- ceria (CeO2) (Fm-3m): PBE (remark: without LO-TO splitting) maximum zone-center phonon frequency (no LO-TO splitting) 417 1/cm [measured: highest zone-centre phonon = 465 cm⁻¹ (fluorite)]
- rock-salt NaCl (Fm-3m): vdW-DF-cx (remark: without LO-TO splitting) maximum zone-center phonon frequency (no LO-TO splitting) 170 1/cm [measured: NaCl (Fm-3m): highest zone-centre phonon = 164 cm⁻¹ (film, far-infrared transmission)]